Computed values

| Compound | Space group | System | Functional | Remark | Result | observed |
|---|---|---|---|---|---|---|
| W₂SiO₆ | #4 | - | r²SCAN | - | calculated Eg 0.00 eV | - |
| AgGaSn2Bi4 | P3m1 | - | r2SCAN+rVV10 | - | calculated density 8.43 g/cm^3; E_compound − E_competing phases 39 meV/atom; cohesive energy (E_coh) 2.88 eV/atom; DOS(EF) 0.12 per eV per atom | - |
| FeNiCuKrS₄ | #11 | - | r2SCAN+rVV10 | - | largest atom-resolved magnetic moment 3.09 Bohr magnetons; magnetization 0.00 T; magnitude of the spin polarization at the Fermi level 0.00 %; energy of the lowest non-ferromagnetic order relative to the ferromagnetic state -79 meV per magnetic atom | - |
| IrRuO₃ | #1 | - | r²SCAN | - | calculated Eg 0.00 eV | - |
| NbFeO₂F₄ | #156 | - | r2SCAN+U+rVV10 | - | V/N 15.6 A^3/atom | - |
| Sc₂CoS₄ | #227 | - | r²SCAN | - | largest atom-resolved magnetic moment 2.41 Bohr magnetons; magnetization 0.00 T; energy of the lowest non-ferromagnetic order relative to the ferromagnetic state -19 meV per magnetic atom | - |
| Ga₃BaSbO₅ | #1 | - | r²SCAN | - | calculated density 5.47 g/cm^3; E_compound − E_competing phases 68 meV/atom; cohesive energy (E_coh) 4.75 eV/atom | - |
| Be2CON2 | Pmn21 | - | r²SCAN | - | net magnetization 0.00 μ_B/atom | - |
| PdSiSe₃ | #65 | - | r2SCAN+rVV10 | - | net magnetization 0.00 μ_B/atom | - |
| HfMgF₆ | #225 | - | HSE06 | - | calculated lowest direct bandgap 9.73 eV | - |
| V2Fe2C | P4/nmm | - | r²SCAN | - | V/N 11.0 A^3/atom | - |
| PdSnGe | P4/nmm | - | r²SCAN | - | heat of formation -0.21 eV/atom | - |
| Sr₃BaSi₂ | #31 | - | r2SCAN+rVV10 | - | shear modulus G 19 GPa; Young's modulus 47 GPa | - |
| V7W2Ge | Cmmm | - | r²SCAN | - | bulk modulus K 215 GPa | - |
| In₃ScSe₆ | #12 | - | r2SCAN+rVV10 | - | heat of formation -0.96 eV/atom | - |
| Ag₄KCsTe₂Se | #12 | temperature: 300, doping: 20 | r²SCAN | - | calculated CBM − VBM energy difference with spin-orbit interaction (negative for overlap) 0.24 eV | - |
| CdTiRbAs₂ | #65 | - | r²SCAN | - | heat of formation -0.66 eV/atom | - |
| ZrAsF | #7 | - | r2SCAN+rVV10 | - | net magnetization 0.00 μ_B/atom | - |
| Ga₂Ni₂O₅ | #51 | - | r2SCAN+U | - | calculated density 6.21 g/cm^3; E_compound − E_competing phases 25 meV/atom | - |
| Pd₄Ni₃Mg | #123 | - | PBEsol | the magnetic order is undecided | largest atom-resolved magnetic moment 0.71 Bohr magnetons; magnetization 0.25 T; magnitude of the spin polarization at the Fermi level 42 %; energy of the lowest non-ferromagnetic order relative to the ferromagnetic state 0.0 meV per magnetic atom | - |
| MoW₂MgN₆ | #160 | - | HSE06 | - | calculated lowest direct bandgap 1.88 eV | - |
| Cu₂NaO₂ | #62 | - | r2SCAN+U | - | largest atom-resolved magnetic moment 0.64 Bohr magnetons; magnetization 0.00 T; energy of the lowest non-ferromagnetic order relative to the ferromagnetic state -1 meV per magnetic atom | ordered moment 0.64 μB (isostructural to LiCu2O2, for Cu, quoted from earlier work) |
| C₅H₄ | #8 | - | rev-vdW-DF2 | - | heat of formation -0.07 eV/atom | - |
| LaBaO₂ | #164 | - | r²SCAN | the magnetic order is undecided | largest atom-resolved magnetic moment 0.10 Bohr magnetons; magnetization 0.00 T; magnitude of the spin polarization at the Fermi level 2 % | - |
| (110) Ga₆LiAs₉ surface | #216 | - | r²SCAN | - | E_vac − EF 4.77 eV | - |
| NbSn₃Te₅ | #38 | - | r2SCAN+rVV10 | the magnetic order is undecided | net magnetization 0.09 μ_B/atom | - |
| NiHg₂CuO₄ | #13 | - | r²SCAN | - | heat of formation -0.62 eV/atom | - |
| Bi₃Pd₂YSr | #6 | - | r²SCAN | - | heat of formation -0.81 eV/atom | - |
| Al₂ZnSe₄ | #227 | - | r²SCAN | - | net magnetization 0.00 μ_B/atom | - |
| W9Se13S17 | P1 | - | r2SCAN+rVV10 | - | net magnetization 0.00 μ_B/atom | - |
| Li2HgGaGeSb | P3m1 | - | r2SCAN+D4 | - | V/N 20.5 A^3/atom | - |
| (010) Al₆Co₅Mn surface | #65 | - | r²SCAN | - | surface formation energy 2.08 J m-2 | - |